Simulation summary

Within GGA-PBEsol, Fr2GeCl4 in I4/mmm (remark: doubtful: two programs disagree under PBEsol) is found to have a mean clamped-ion dielectric constant of 4.336 and a static refractive index n(0) averaged over directions of 2.082.
Within r²SCAN, La2ScInO in P4/mmm is found to have a density ρ of 6.331 g/cm^3, a mean distance to the closest neighbouring atom of 2.600 angstrom, an a-axis length of 5.209 angstrom, a unit-cell edge length c of 4.384 angstrom and an average distance from the La site to its 2 nearest neighbors of 2.605 angstrom.
Ti2TaMo3 in P4mm was studied in DFT-LDA, where its volume equals 15 Å³/atom.
Within PET-MAD-S 1.6 (machine-learned potential), ZrHfSn in P4/nmm is found to have a formation energy from the elements of -0.5 eV atom⁻¹.
HfTaN in P3m1 was studied in r²SCAN (remark: without LO-TO splitting), where its highest Γ-point phonon frequency equals 531 1/cm.
Co2GaBiO6 in R3 was studied in GGA-PBEsol (remark: not the ground state), where its lowest zone-center optical phonon frequency (negative if imaginary) equals 118.6 1/cm.
GaAl2N3 in Imm2 was studied in r2SCAN+D3(BJ)-ATM, where its mean clamped-ion dielectric constant equals 4.593 and its static refractive index n(0) averaged over directions equals 2.143. Experiment gives GaAl2N3 (alloy, P63mc) a refractive index of 2.176 (film, in the basal plane, prism coupling at 632.8 nm).
Within GGA-PBEsol, MgPt2Al in P4/mmm is found to have a volume of 15 Å³/atom.
Within r²SCAN, BaMg2Cu in R3m (at the lattice parameters of BaMg2Au) is found to have an intrinsic resistivity at 300 K of 30 μΩ·cm.
Sn2Pb2CGe3 in Pmm2 was studied in DFT-LDA, where its formation energy from the elements equals 0.5 eV atom⁻¹.
CaPt2GaSi in I4mm was studied in rMS-RPBEl, where its N(E) within ~0.2 eV of E_F equals 0.532 states/eV per atom.
Within GGA-PBEsol, Cs4BeSb2 in R-3m is found to have a formation energy from the elements of -0.4 eV atom⁻¹.